FeCoPt<sub>2</sub> [Cmmm] by GGA-PBEsol -> volume 13.2 Å³ per atom
dolomite-type MgB<sub>2</sub>SnO<sub>6</sub> by SevenNet-0 (machine-learned potential) -> volume 10.0 Å³ per atom [lab value: volume 9.55 Å³/atom (diffraction)]
Hf<sub>2</sub>WC<sub>3</sub> [I4/mmm] by MACE-MPA-0 (machine-learned potential) -> volume 11.7 Å³ per atom
SrFeRu<sub>2</sub>O<sub>6</sub> [Fm-3m] by GGA-PBE (remark: doubtful) -> volume 11.8 Å³ per atom
KAlNb<sub>2</sub>O<sub>6</sub> [I-42m] by GGA-PBEsol -> volume 11.6 Å³ per atom
Cs2AgBiBr6 [Fm-3m], -2.25% uniaxial strain along [111] by PET-MAD-S 1.6 (machine-learned potential) -> volume 36.1 Å³ per atom
Sn3PbGe4Si4 [Cm], -0.5% uniaxial strain along [010] by r²SCAN -> volume 25.8 Å³ per atom
BaSrTi<sub>2</sub>O<sub>6</sub> [P4/mmm] by PET-OMat-S (machine-learned potential) -> volume 12.7 Å³ per atom
Mg<sub>2</sub>CdPb [F-43m] by r²SCAN -> volume 24.4 Å³ per atom
hexagonal-diamond Ge [P6<sub>3</sub>/mmc], +1.6% axial strain in the [11-20] direction by GGA-PBEsol -> volume 23.2 Å³ per atom [lab value: unstrained Ge (Fd-3m): volume 22.63 Å³/atom (298 K, diffraction)]
CsCl-type RhAl by GGA-PBE -> volume 13.6 Å³ per atom
Zr<sub>2</sub>HfO<sub>6</sub> [P-3m1], pressure: 7.5 GPa by MACE-MPA-0 (machine-learned potential) -> volume 10.9 Å³ per atom